Formula, Space group, System, Theory, Remark, Formation energy per atom [eV per atom], experiment
Ta₂IrAl₅, C2/m, -, PBEsol, -, -0.3, -
W₃CrB₄, Imm2, -, MS-B86bl, doubtful: it includes the strain energy of another functional's geometry, -0.4, -
PdNi2In, I-4m2, -, r2SCAN+rVV10, doubtful: it includes the strain energy of another functional's geometry, -0.2, -
KAuCdS₂, P2/c, -, PET-MAD-S 1.6 (machine-learned potential), -, -0.9, -
Cd₆Ni, R3̄, -, HSE06, -, 0.0, -
Pt₂Al, P6₃/mmc, -, r²SCAN, -, -0.8, Pt2Al (Pmma): formation enthalpy -264 kJ/mol (quoted from the de Boer 1988 and Pretorius 1991 compilations)
In₅P₂Sb₃, Immm, -, PET-MAD-S 1.6 (machine-learned potential), -, 0.0, -
VSi₂C₃, Cmc2₁, Cmc21 order with 44% unlike pairs, r²SCAN, -, -0.1, -
Ba₃BiAs₄, Immm, -, SevenNet-l3i5 (machine-learned potential), -, -0.9, -
AgBiTe, C2/c, -, LDA, doubtful: it relaxed to a cell whose proportions differ from the given one's by over 8%, 0.0, -
Au₅Zn, P6̄2m, -, OFR2, -, -0.1, -
YCo2In, P63/mmc, -, LDA, doubtful: it includes the strain energy of another functional's geometry, -0.1, -
La₂TaNbO₈, C2, -, LDA, doubtful: it includes the strain energy of another functional's geometry, -3.5, -
CO₂, R3̄c, -, rVV10, -, -1.4, -
Pr₂ZnSi, P4/mmm, -, r²SCAN, doubtful: the reference from which the result counts may be unsound, -0.6, -
CoMnNi4, Pm, -, PET-OMat-S (machine-learned potential), -, 0.0, -
TaNi₃Si₅, Imm2, -, MS-PBEl, doubtful: it includes the strain energy of another functional's geometry, -0.3, -
Mg₃Hg₃Se₅Te, C2/m, -, r²SCAN, -, -0.7, -
SnIrSSe₃, Pm, -, rVV10, -, -0.3, -
pyrite-type RuS₂, -, -, PET-MAD-S 1.6 (machine-learned potential), doubtful: it includes the strain energy of another functional's geometry, -0.7, formation enthalpy -206 kJ/mol (298 K)
LaTlS₂, R3̄m, -, HSE06, -, -1.7, -
Pb₄SnSe₂Te₃, R3̄m, -, PET-OMat-S (machine-learned potential), -, -0.4, -
URh2Si2, I4/mmm, -, HSE06, -, -1.2, -
hexagonal SrNiO₃, -, -, r²SCAN, -, -1.9, -
PtV2Se6, C2/m, spins ferromagnetic, OFR2, doubtful: it includes the strain energy of another functional's geometry, -0.6, -
Ru₂CoCu₅, P3m1, -, PBEsol, -, 0.2, -
ScAsSb, P4/nmm, -, r²SCAN, -, -0.6, -
FePtCu₂, I4̄m2, -, HSE06, doubtful: it includes the strain energy of another functional's geometry, -0.2, -
CdCoC4N4Se4, I-4, -, r²SCAN, doubtful: it includes the strain energy of another functional's geometry, 0.1, -
ZrRhAu, I4mm, -, vdW-DF-cx, doubtful: it includes the strain energy of another functional's geometry, -0.7, -
LiGaS₂, I4̄2d, -, PBEsol+D3(BJ), doubtful: it includes the strain energy of another functional's geometry, -1.1, -
W₂Ru₄IrPt, C2, C2 order, PBEsol, -, -0.3, -